Crystal	Space group	Case	Functional	Remark	Result	experiment
CoCrFeSi	F-43m	neutral vacant cobalt site, 32-atom cell, μi = μi(pure element)	MACE-MPA-0 (machine-learned potential)	-	energy of formation 1.5 eV	-
MoNbS₈W₂	P-6m2	neutral vacant tungsten site, supercell size: 36 atoms	PBE+D3(BJ)	-	average nearest-neighbor outward relaxation at the defect site 0.001 angstrom; largest displacement of a host atom 0.304 angstrom	-
FeI₄Li	C2/m	-	SevenNet-l3i5 (machine-learned potential)	doubtful: it includes the strain energy of another functional's geometry	formation energy -0.5 eV atom⁻¹	-
Mo	Im-3m	(110) surface, 6.7 Å film	r²SCAN+SOC	doubtful: it includes the strain energy of another functional's geometry	surface formation energy 3.2 J m-2	Mo (Im-3m): mean surface energy 1.96 J/m² (solid at melting point)
ε-MoO₃	-	two-dimensional crystal, 2 ML	rev-vdW-DF2	-	theoretical direct gap Eg,dir 2.558 eV	MoO3 (orthorhombic alpha-MoO3, Pnma): smallest direct gap 3.2 eV (nanostructure, diffuse reflectance spectroscopy)
P	Cmce	neutral P interstitial, 24-atom cell, from the pure elements	MACE-MPA-0 (machine-learned potential)	doubtful: it includes the strain energy of another functional's geometry	energy of formation 2.4 eV	-
Cs₅H₂KTe₂	I4/mmm	-	PBEsol	-	CBM effective mass 0.41 m_e	-
BaSrTiO4	I4mm	(100) surface, 3.9 Å film	PBE	doubtful: it includes the strain energy of another functional's geometry	surface formation energy 0.6 J m-2	-